Ag5CdSn2 (space group Pmm2), Zn substituting for Cd, 1 in 4
functional: r2SCAN+D3(BJ)
density of states within about 0.4 eV of the Fermi level: 0.254 states/eV per atom

(11-20)-oriented NiLa2Si3 surface (space group #187), 4.0 Å film
functional: LDA
surface energy: 1.41 J/m²

Ag3NaC2O6 (space group #164)
functional: MACE-MPA-0+D3(BJ) (machine-learned potential)
formation energy: -1.09 eV per atom

(11-20)-oriented rhombohedral germanium selenide surface (space group #160), 3.9 Å film
functional: GGA-PBE
theoretical smallest direct gap: 1.230 eV
experimental value: bulk GeSe (Pnma): smallest direct gap = 1.15 eV (single crystal, room-temperature absorption)